Simulation summary

compound & space group & case & method & remark & E$_{form}$ [eV/atom] & expt. \\
\hline
Hf$_{3}$S$_{4}$Se$_{2}$ & P$\bar{3}$m1, no. 164 & - & optB88-vdW & doubtful: it includes the strain energy of another functional's geometry & -1.66 & - \\
Mg4NAsCl2 & I-4m2 & - & PBEsol & - & -1.01 & - \\
Ga$_{2}$Zn & Fm$\bar{3}$m, no. 225 & - & r2SCAN & - & 0.03 & - \\
MoWSe$_{6}$ & Amm2, no. 38 & - & vdW-DF-cx & - & 0.00 & - \\
CrTaN$_{2}$ & Imm2, no. 44 & - & PET-OMat-S (machine-learned potential) & - & -0.87 & - \\
W$_{4}$TaCN$_{4}$ & P$\bar{6}$m2, no. 187 & - & PET-OMAD-S (machine-learned potential) & - & -0.53 & - \\
Sn$_{2}$Fe$_{3}$Mn$_{3}$ & P4mm, no. 99 & - & PET-OMat-S (machine-learned potential) & - & 0.10 & - \\
ordered Ba$_{0.5}$Ca$_{0.5}$CO$_{3}$ & R-3m & - & PBEsol+D3(BJ) & - & -2.41 & - \\
NiCa$_{3}$Na$_{3}$As$_{4}$ & P6$_{3}$mc, no. 186 & - & PBE & - & -0.73 & - \\
Si$_{2}$CGe & P3m1, no. 156 & - & PBE+D3(BJ) & - & 0.35 & - \\
AlCu$_{6}$Ir & R$\bar{3}$m, no. 166 & - & SevenNet-l3i5 (machine-learned potential) & - & 0.03 & - \\
Al$_{2}$BiLaO$_{6}$ & P4/mmm, no. 123 & - & PBE & - & -2.67 & - \\
Ba$_{2}$SbTaO$_{6}$ & P4/mmm, no. 123 & - & r2SCAN & doubtful: it includes the strain energy of another functional's geometry & -2.68 & - \\
ordered MoS$_{0.25}$Se$_{0.25}$Te$_{1.5}$ & P3m1 & - & rSCAN & doubtful: it includes the strain energy of another functional's geometry & -0.40 & - \\
TiSnY$_{2}$O$_{6}$ & R32, no. 155 & - & MACE-MPA-0+D3(BJ) (machine-learned potential) & - & -2.86 & - \\
olivine MnLiPO$_{4}$ & - & - & PBE & not the ground state; doubtful: it includes the strain energy of another functional's geometry & -2.16 & - \\
InGa3Al2N6 & Cm & - & RPBE & doubtful: it includes the strain energy of another functional's geometry & -0.60 & - \\
RhRu & R$\bar{3}$m, no. 166 & - & PBE & - & 0.05 & - \\
TiWC & R3m, no. 160 & - & PBEsol & doubtful: it includes the strain energy of another functional's geometry & -0.42 & - \\
scandium bismuth aluminum oxide ScBi$_{2}$AlO$_{6}$ & R3, rhombohedral & - & MACE-MPA-0 (machine-learned potential) & doubtful: it relaxed to a cell whose proportions differ from the given one's by over 8% & -2.31 & - \\
Mo$_{3}$WO$_{12}$ & Pm, no. 6 & - & r2SCAN+rVV10 & doubtful: it includes the strain energy of another functional's geometry & -2.14 & - \\
In$_{2}$MoRbF$_{6}$ & Fm$\bar{3}$m, no. 225 & - & r2SCAN & - & -2.29 & - \\
TaBiSr$_{2}$O$_{6}$ & P4/mmm, no. 123 & - & revPBE & doubtful: it includes the strain energy of another functional's geometry & -2.16 & - \\
Zn$_{3}$Cs$_{2}$N$_{2}$S & P6/mmm, no. 191 & - & PBEsol & doubtful: it includes the strain energy of another functional's geometry & -0.14 & - \\
SnAl$_{2}$Ga$_{2}$O$_{8}$ & C2/m, no. 12 & - & r2SCAN & - & -2.48 & - \\
Na$_{3}$AsS$_{4}$ & P$\bar{4}$3m, no. 215 & - & LDA & doubtful: it includes the strain energy of another functional's geometry & -0.75 & - \\
HfSiC$_{2}$ & P3m1, no. 156 & - & AM05 & doubtful: it includes the strain energy of another functional's geometry & -0.06 & - \\
NiFeTmSi$_{3}$ & I4/mmm, no. 139 & - & PBE & - & -0.62 & - \\
PbNiCu$_{2}$S$_{4}$ & I$\bar{4}$, no. 82 & - & LDA & doubtful: it includes the strain energy of another functional's geometry & -0.36 & - \\
Hf$_{2}$GeSiO$_{8}$ & I$\bar{4}$, no. 82 & - & PBE & doubtful: it includes the strain energy of another functional's geometry & -2.84 & - \\
β-Si$_{3}$N$_{4}$ & P6$_{3}$/m, no. 176 & started as P63 & PET-OMAD-S (machine-learned potential) & - & -1.25 & formation enthalpy = -828 kJ/mol (powder, 298.15 K, fluorine combustion calorimetry) \\
Ni$_{6}$Rh$_{3}$Sr$_{2}$ & R$\bar{3}$c, no. 167 & - & PBE & - & 0.04 & - \\